compound & space group & system & functional & remark & result & experiment \\
\hline
RbBiTe2 & P63/mmc & - & PET-OMat-S (machine-learned potential) & - & elastic constant C$_{44}$ 13.76 GPa & - \\
Se4 Sn1 W1 & P2/m, monoclinic & - & vdW-DF & - & E$_{f}$ -0.27 eV per atom & - \\
As4 Ge3 & I-43d, cubic & +0.8% biaxial strain in the (001) plane & r²SCAN & - & V/N 23.3 Å³/atom & - \\
O6 Sr2 Ti1 Zr1 & P4/mcc, tetragonal & - & GGA-PBE & - & energy relative to the ordered I4/m structure 12.69 meV atom⁻¹ & - \\
BaHf2O5 & C2/m & on the lattice of BaTi2O5 & GGA-PBEsol & - & computed E$_{g}$ (direct) 3.374 eV & - \\
Al1 B2 Ga1 N4 & Cm, monoclinic & -1.5% uniaxial strain along [001] & GGA-PBEsol & - & softest optical mode frequency at q = 0 (negative if unstable) 188.9 cm⁻¹; average ε$_{∞}$ 5.127; orientationally averaged refractive index in the long-wavelength limit 2.264 & - \\
wurtzite indium phosphide & P6$_{3}$mc, hexagonal & +4.5% uniaxial strain along [0001], other dimensions held & GGA-PBE & - & average nearest-neighbor distance 2.603 angstrom; minimum first-shell coordination distance d$_{min}$ of P 2.603 angstrom; longest P–neighbour distance in the first coordination sphere 2.663 angstrom & - \\
Mo1 S4 W1 & - & two-dimensional structure, -1.5% biaxial strain in its plane & GGA-PBE & - & strain energy E$_{s}$ 7.645 meV atom⁻¹; average in-plane stress σ$_{2D}$ (+ tensile, − compressive) -2.702 N/m & - \\
In2 S6 Zn3 & P3m1, trigonal & +3.6% biaxial strain in the (0001) plane & r2SCAN+D4 & - & strain energy E$_{s}$ 19.16 meV atom⁻¹; average in-plane stress (tensile positive) 3.642 GPa & - \\
Mg1 Mn6 Sn6 & P6/mmm, hexagonal & -0.5% biaxial strain in the (0001) plane & GGA-PBEsol & - & a-axis length 5.336 angstrom; lattice parameter c 8.815 angstrom; volumetric mass density 8.146 g/cc; average nearest-neighbor distance 2.700 angstrom; minimum first-shell coordination distance d$_{min}$ of Mn 2.668 angstrom; longest Mn–neighbour distance in the first coordination sphere 2.745 angstrom & unstrained Mg1 Mn6 Sn6 (P6/mmm): a = 5.524, c = 9.037 Å (single crystal, XRD) \\
SiSe2 & I-42d & - & GGA-PBE & doubtful & conduction-band effective mass 0.56 mₑ & - \\
molybdenum phosphide & P-6m2, hexagonal & at 5 GPa & DFT-LDA & without LO-TO splitting & top zone-centre optical mode 434 cm⁻¹ & MoP (P-6m2) at ambient pressure: highest zone-centre phonon = 409 cm⁻¹ (single crystal, Raman at room temperature) \\
In2 La1 Lu1 O6 & R32, rhombohedral & - & HSE & - & computed E$_{g}$ (direct) 4.266 eV & - \\
hexagonal sodium antimonide & P6$_{3}$/mmc, hexagonal & - & DFT-LDA & - & softest optical mode frequency at q = 0 (negative if unstable) 48.36 cm⁻¹ & - \\
C5 Ta6 & C2/m, monoclinic & - & PET-OMat-S (machine-learned potential) & - & softest optical mode frequency at q = 0 (negative if unstable) 125.5 cm⁻¹ & - \\
As1 Ga2 P1 & Pmn2$_{1}$, orthorhombic & on the lattice of In2PAs & r²SCAN & - & average nearest-neighbor distance 2.562 angstrom; ⟨d$_{NN}$⟩ (Ga site, 4-fold coordination) 2.601 angstrom & - \\
Ge4 Se1 Te3 & C2/m, monoclinic & - & DFT-LDA & - & computed electronic band gap 0.22 eV & - \\
CuZr & Pm-3m & -1% biaxial strain in the (111) plane & GGA-PBEsol & doubtful: the average over energy may be far from the value at the Fermi level itself, and can even change the other way & DOS near E$_{F}$ (about ±0.2 eV) 1.351 states/eV per atom & - \\
Ge3HfO8 & P2/m & - & CHGNet 0.3.0+D3(BJ) (machine-learned potential) & - & V/N 10.3 Å³/atom & - \\
Cd3 Y1 & Fm-3m, cubic & at 1 GPa & optB88-vdW & - & softest optical mode frequency at q = 0 (negative if unstable) 99.79 cm⁻¹ & - \\
Ca2 Fe1 O6 Sb1 & P2$_{1}$/m, monoclinic & +4.5% biaxial strain in the (100) plane, other dimensions held & GGA-PBE & not the ground state; doubtful & DOS near E$_{F}$ (about ±0.4 eV) 0.146 states/eV per atom; spin polarization near the Fermi level -33.61 % & - \\
KLaMn2O6 & P4/mmm & spins alternating (001) planes & GGA-PBE & - & maximum local spin moment 2.693 μ_B & - \\
cattierite (cobalt disulfide) & - & at 1.5 GPa & GGA-PBEsol & - & DOS near E$_{F}$ (about ±0.4 eV) 0.598 states/eV per atom; spin polarization near the Fermi level 18.72 %; maximum local spin moment 0.646 μ_B & CoS2 (Pa-3) at ambient pressure: ordered moment = 0.85 μB (for Co, neutron diffraction) \\
Ge1 O3 Ti1 & P4mm, tetragonal & - & GGA-PBEsol & - & V/N 12.3 Å³/atom & - \\